When Ge at the N position (Ge_N) in MgCN2 (magnesium cyanamide) in R-3m (1 out of 32) is calculated with r²SCAN (remark: doubtful), the highest spin moment of any atom is 0.093 μ_B.

We ran HSE on Sn substituting for Ge in Ag2CdGeS4 in Pna21 (1 in 4) and found that its lattice parameter a is 13.95 angstrom, its b is 8.154 angstrom, its c-axis lattice parameter is 6.674 angstrom, its average of the 4 shortest interatomic distances from the doping site is 2.400 angstrom and its change in average atomic volume is 1.629 %.

When Ba3Au4 in R-3 is calculated with HSE, the density of states within about 0.4 eV of the Fermi energy is 0.495 states/eV per atom.

When Si at the Mo position (Si_Mo) in Mo-Al compound MoAl5 in C2/c (1 out of 6) is calculated with PET-OMAD-S (machine-learned potential), the substitution energy is 2.84 eV.

When the ruthenium rhodium aluminum silicide RuRhAlSi in F-43m is calculated with HSE12s, the density of states within about 0.2 eV of the Fermi energy is 0.197 states/eV per atom and the average Fermi velocity is 3.806 10⁵ m/s.

We ran HSE on Tl substituting for Ge in TiRuFeGe in F-43m (1 in 8) and found that its computed largest energy gap near the Fermi level is 1.136 eV and its computed HOMO-LUMO gap is 0.000 eV.

When N at the O position (N_O) in barium scandium bismuth oxide Ba2ScBiO6 in R-3 (1 out of 18) is calculated with HISS, the computed HOMO-LUMO gap is 2.631 eV, the cell spin magnetic moment is 1 μ_B and the highest spin moment of any atom is 0.779 μ_B.

When Ba3LaIn4 in P4/mmm is calculated with HSE, the density of states within about 0.4 eV of the Fermi energy is 0.587 states/eV per atom.

We ran PET-OMAD-S (machine-learned potential) on the Zr-Au-Ag compound Zr4AuAg in P4/mmm and found that its ΔH_f is -0.27 eV per atom.

When Lu at the Hf position (Lu_Hf) (8-fold site) in Hf3GeO8 in I-42m (1 out of 12) is calculated with r2SCAN+D3(BJ) (remark: doubtful: the moment doesn't fit the electron count, so bands are partly filled on this k-mesh), the cell spin magnetic moment is 0.891 μ_B and the highest spin moment of any atom is 0.073 μ_B.

When ordered Mg0.2Hg0.8Te in R3m is calculated with SevenNet-l3i5 (machine-learned potential), the elastic modulus C44 is 10.28 GPa, the ν_VRH is 0.341, the speed of sound (longitudinal, polycrystalline) is 2.712 km s⁻¹, the v_t (polycrystal) is 1.334 km s⁻¹ and the elastic-constant Debye temperature T_D is 134.3 K.

When the (11-20) surface of thallium cadmium indium bromide TlCdInBr6 in P312 (film thickness 7.0 Å) is calculated with HISS, the electron affinity is 3.74 eV.

When Sn at the In position (Sn_In) (6-fold site) in InSe (indium monoselenide) in Pmmn (1 out of 12) is calculated with r²SCAN, the lattice parameter a is 4.139 angstrom, the b is 14.87 angstrom, the c-axis lattice parameter is 5.513 angstrom, the average of the 6 shortest interatomic distances from the doping site is 3.036 angstrom and the change in average atomic volume is 0.793 %.

We ran HISS on the (100) surface of scandium rhodium copper silicide ScRhCuSi2 in I-4m2 (film thickness 3.8 Å) and found that its computed band gap E_g is 0.00 eV.

When the (100) surface of Ti-Ta-Cu compound TiTaCu in P4/nmm (film thickness 4.8 Å) is calculated with HSE, the density of states within about 0.2 eV of the Fermi energy is 0.650 states/eV per atom.

When the Sr-Pd-Zn-Ga compound SrPdZnGa in R3m is calculated with r²SCAN, the lattice parameter a is 4.386 angstrom and the c-axis lattice parameter is 16.41 angstrom.

We ran GGA-PBEsol on RaF2 (radium fluoride) in Fm-3m and found that its Voigt–Reuss–Hill shear modulus is 22.66 GPa, its E_VRH is 59.96 GPa, its elastic modulus C11 is 84.73 GPa, its elastic modulus C12 is 42.27 GPa, its elastic modulus C44 is 23.67 GPa and its ν_VRH is 0.323.

We ran SevenNet-l3i5 (machine-learned potential) on Co substituting for Pd (12-fold site) in Pd5HgAs in P4/mmm (1 in 20) and found that its substitution energy is 1.05 eV.

We ran PET-OMat-S (machine-learned potential) on an ordered K0.2Na0.8I(100) slab in Immm (film thickness 6.9 Å) and found that its surface formation energy is 0.19 J/m^2.

When ordered AlP0.5As0.5 in I-42d is calculated with r²SCAN, the ΔH_f is -0.69 eV per atom.

We ran HSE on K3ScTa2O9 in P-3m1 and found that its density of states within about 0.4 eV of the Fermi energy is 0.450 states/eV per atom.

We ran v2-sregTM on Hf4GePN2 in P-6m2 and found that its density of states within about 0.2 eV of the Fermi energy is 0.263 states/eV per atom.

We ran GAM on a thin film exposing the (001) face of Y2GeSb (thickness: approx. 8 Å, indexing: ordered cell) and found that its work function φ is 3.53 eV.

We ran HSE on B substituting for C (site 1 of 2) in Ti4AlC3 in P63/mmc (16.7% B) and found that its density of states within about 0.4 eV of the Fermi energy is 0.290 states/eV per atom.

When Bi2Se3O10 in C2/c is calculated with DFT-LDA (remark: doubtful: it includes the strain energy of another functional's geometry), the ΔH_f is -1.19 eV per atom.

We ran HSE on the (100) surface of cesium mercury tin telluride Cs2HgSnTe4 in I-42m (film thickness 13.5 Å) and found that its electron affinity is 3.75 eV.

We ran GGA-PBEsol on Al at the In position (Al_In) (site 2 of 3) in Ag-In compound Ag2In5 in I4/mmm (1 out of 25) and found that its density of states within about 0.4 eV of the Fermi energy is 0.395 states/eV per atom.

When the (10-11) surface of Y3Pd3Ag2 in P63/mcm (4.4 Å film) is calculated with PET-OMAD-S (machine-learned potential), the surface formation energy is 1.13 J/m^2.

When the lanthanum palladium oxide La2Pd2O5 in P4_2/m is calculated with HSE, the volume per atom is 14.0 Å^3/atom. Experimentally, it has a volume of 14.05 Å³/atom (diffraction).

When vanadium at the Ta position in Ta-W-Mo compound TaW2Mo3 in P4/mmm (1 out of 4) is calculated with r²SCAN, the substitution energy is 0.28 eV.

When the hafnium titanium aluminum nitride HfTi2AlN in Cmcm is calculated with SG4, the density of states within about 0.2 eV of the Fermi energy is 0.520 states/eV per atom.

When a 2D sheet of hafnium zirconium titanium sulfide HfZrTi2S8 in C2/m (number of layers: 2) is calculated with HSE06+D3, the computed band gap E_g is 1.19 eV.